[r²SCAN] Tl2MnGeTe4 in I-42m, no. 121: volume = 32.2 Å³ per atom [experiment: volume 30.70 Å³/atom (175 K, diffraction)]